SrHfSe6, sheet | r2SCAN | density of electronic states g(E) within roughly 0.2 eV on either side of the Fermi level 0.301 states/eV per atom
Ni5Mg4Ga (space group P4/m) | r2SCAN | density of electronic states g(E) within roughly 0.2 eV on either side of the Fermi level 0.563 states/eV per atom
zinc-blende WN | vdW-DF-cx | density of electronic states g(E) within roughly 0.2 eV on either side of the Fermi level 0.927 states/eV per atom | energy relative to wurtzite 317.0 meV/atom
In2GaAlSb4 (space group P3m1) | PBEsol | density of electronic states g(E) within roughly 0.2 eV on either side of the Fermi level 0.027 states/eV per atom
TaNbAl6 (space group P4/mmm), +1% biaxial strain in the (001) plane | PBEsol+SOC | density of electronic states g(E) within roughly 0.2 eV on either side of the Fermi level 0.135 states/eV per atom
ordered Ti0.25Zr0.75N (space group Cmmm) | PBE | density of electronic states g(E) within roughly 0.2 eV on either side of the Fermi level 0.406 states/eV per atom
Li2F (space group P-3m1) | LDA | density of electronic states g(E) within roughly 0.2 eV on either side of the Fermi level 0.140 states/eV per atom
Ti2TaVSi4 (space group Pmmm) | revTPSS | density of electronic states g(E) within roughly 0.2 eV on either side of the Fermi level 0.532 states/eV per atom
NaInH4 (space group R-3m) | PBEsol | density of electronic states g(E) within roughly 0.2 eV on either side of the Fermi level 0.120 states/eV per atom
AgInTe2 (space group R3m), biaxial ε∥ = -0.8%, (11-20) plane | AM05 | density of electronic states g(E) within roughly 0.2 eV on either side of the Fermi level 0.447 states/eV per atom | average Fermi velocity 6.126 10⁵ m/s | energy relative to the unstrained structure 0.482 meV/atom | average in-plane stress (tensile positive) -0.423 GPa
LaCrGe3 (space group P6_3/mmc), biaxial ε∥ = -1%, (0001) plane | r2SCAN+rVV10 | density of electronic states g(E) within roughly 0.2 eV on either side of the Fermi level 0.380 states/eV per atom | spin polarisation near the Fermi level 40.31 % | maximum spin magnetic moment on a single atom 2.441 μB [measured: unstrained LaCrGe3 (hexagonal BaNiO3-type, P63/mmc): ordered moment 1.25 μB (for Cr)]
TaWC2 (space group R-3m), +1.6% strain applied along the [1-100] axis | PBE | density of electronic states g(E) within roughly 0.2 eV on either side of the Fermi level 0.375 states/eV per atom | average Fermi velocity 7.339 10⁵ m/s | energy relative to the unstrained structure 4.050 meV/atom | axial stress under uniaxial loading (tensile positive) 7.255 GPa
CoPdSi4 (space group P4/mmm) | PBEsol | density of electronic states g(E) within roughly 0.2 eV on either side of the Fermi level 0.212 states/eV per atom
Ni4GeSi3 (space group R3), -2.4% biaxial strain in the (0001) plane | r2SCAN | density of electronic states g(E) within roughly 0.2 eV on either side of the Fermi level 0.337 states/eV per atom | energy relative to the unstrained structure 11.88 meV/atom | average in-plane stress (tensile positive) -7.096 GPa
PtNi3 (space group Pmmm) | PBE | density of electronic states g(E) within roughly 0.2 eV on either side of the Fermi level 1.533 states/eV per atom | spin polarisation near the Fermi level -69.06 % | maximum spin magnetic moment on a single atom 0.677 μB
Ni2GeSi (space group Pmn21) | PW91 | density of electronic states g(E) within roughly 0.2 eV on either side of the Fermi level 0.287 states/eV per atom
MnS2 (space group Pnnm), +1.5% uniaxial strain along [100], other dimensions held | AM05 (remark: doubtful) | density of electronic states g(E) within roughly 0.2 eV on either side of the Fermi level 0.282 states/eV per atom
NbRuCo3Cu3 (space group P-4m2) | BLYP | density of electronic states g(E) within roughly 0.2 eV on either side of the Fermi level 0.954 states/eV per atom | spin polarisation near the Fermi level -42.29 % | maximum spin magnetic moment on a single atom 1.264 μB
HgRuP2 (space group R3m), at a pressure of 1.5 GPa | LAK | density of electronic states g(E) within roughly 0.2 eV on either side of the Fermi level 0.760 states/eV per atom | average Fermi velocity 3.834 10⁵ m/s
face-centered cubic Pt | LDA+SOC | density of electronic states g(E) within roughly 0.2 eV on either side of the Fermi level 1.586 states/eV per atom | average Fermi velocity 4.049 10⁵ m/s
TiMoS4 (space group P-6m2), biaxial ε∥ = -3%, (0001) plane | PBE+D3(BJ) (remark: doubtful) | density of electronic states g(E) within roughly 0.2 eV on either side of the Fermi level 0.163 states/eV per atom
RuCoCuAl3 (space group Amm2) | PBE | density of electronic states g(E) within roughly 0.2 eV on either side of the Fermi level 0.438 states/eV per atom | spin polarisation near the Fermi level -5.43 % | maximum spin magnetic moment on a single atom 0.445 μB
TeCrO6 (space group Amm2) | r2SCAN+rVV10 | density of electronic states g(E) within roughly 0.2 eV on either side of the Fermi level 0.120 states/eV per atom
HFeS2 (space group Cmcm), at a pressure of 6 GPa | PBE (remark: doubtful) | density of electronic states g(E) within roughly 0.2 eV on either side of the Fermi level 0.774 states/eV per atom